Computed values

According to GGA-PBEsol, lanthanum aluminum tantalum oxide (LaAlTa2O8) (space group P2/m, No. 10) has a hole effective mass (harmonic mean over directions) of 2.293 m0, a Voigt–Reuss–Hill shear modulus of 71.47 GPa, a polycrystalline Young's modulus (Hill) of 189.1 GPa, a ν_VRH of 0.323 and an aggregate compressional wave velocity V_P of 6.069 km s⁻¹.
According to r²SCAN, rock-salt InN (space group Fm-3m) (-1.6% biaxial strain in the (110) plane) (remark: without LO-TO splitting) has a highest-frequency Γ mode without LO–TO splitting of 340 cm⁻¹. In the lab, InN (F-43m) shows a highest zone-centre phonon of 457 cm⁻¹ (film, Raman scattering).
At the PET-MAD-S 1.6 (machine-learned potential) level, GaAl3N3P (space group Cm) (remark: without LO-TO splitting) shows a highest-frequency Γ mode without LO–TO splitting of 675 cm⁻¹.
According to HISS, ordered AlP0.5As0.5 (space group P3m1, No. 156) has a calculated direct gap E_g,dir of 3.115 eV.
At the B3PW91 level, silver aluminum oxide (AgAlO2) (space group I-42d, No. 122) (remark: doubtful: it includes the strain energy of another functional's geometry) shows a total-energy difference E − E_P63/mmc of 39.35 meV/atom.
At the MACE-MPA-0 (machine-learned potential) level, SrPbAlTaO6 (space group F-43m) shows a cell volume per atom of 12.4 Å3/atom.
According to GGA-PBEsol, strontium copper bismuth telluride (SrCuBiTe3) (space group P21/m, No. 11) has a Voigt–Reuss–Hill shear modulus of 17.91 GPa, a polycrystalline Young's modulus (Hill) of 45.88 GPa, a ν_VRH of 0.281, an aggregate compressional wave velocity V_P of 2.965 km s⁻¹ and a transverse acoustic velocity v_T in polycrystalline form of 1.637 km s⁻¹.
At the GAM level, BaLaPd2 (space group P4/mmm) shows a density of states N(E) averaged over approximately E_F ± 0.2 eV of 0.729 states/eV per atom and a mean carrier speed at the Fermi energy of 3.780 10⁵ m/s.
According to GGA-PBEsol, TiMo3 (space group Cmcm) has a density of states N(E) averaged over approximately E_F ± 0.2 eV of 0.706 states/eV per atom.
At the LDA level, Ti3S5Se (space group Cm, No. 8) (remark: doubtful: it includes the strain energy of another functional's geometry) shows a formation energy from the elements of -1.39 eV/atom.
According to r²SCAN, Ti4CSb2P (space group P-3m1, No. 164) (remark: doubtful) has an ab-plane electron-phonon resistivity at 300 K of 85.97 μΩ·cm, a c-axis ρ_e-ph at 300 K of 52.49 μΩ·cm, a λ_e-ph of 0.664 and an electron mean free path at 300 K of 2.795 nm.
At the PET-OMat-S+D3(BJ) (machine-learned potential) level, GeSi4C4Sn (space group I-4, No. 82) shows a formation energy from the elements of 0.12 eV/atom.
According to r²SCAN, Rb2NaP (space group P63/mmc) (-1.5% biaxial strain in the (0001) plane) (remark: without LO-TO splitting) has a highest-frequency Γ mode without LO–TO splitting of 183 cm⁻¹.
At the r²SCAN level, intermetallic ZrTiAu (space group I4mm, No. 107) (remark: doubtful: the average over energy may be far from the value at the Fermi level itself, and can even change the other way) shows a density of states N(E) averaged over approximately E_F ± 0.2 eV of 0.501 states/eV per atom.
At the PBEsol+DMFT level, vanadium copper sulfide (V2CuS4) (space group Imm2, No. 44) (under 20 GPa) shows a largest lasting magnetic moment of any d shell in the paramagnetic regime of 0.268 μ_B, an instantaneous d-shell moment (maximum over sites) of 1.803 μ_B and a ratio of the quasiparticle effective mass to the band mass of 1.245.
At the AM05 level, zinc blende CdSe (space group F-43m, No. 216) (uniaxial strain ∥ [111]: -1.6%) shows a cell volume per atom of 28.6 Å3/atom. As measured, unstrained CdSe (P63mc) has a volume of 28.05 Å³/atom (diffraction).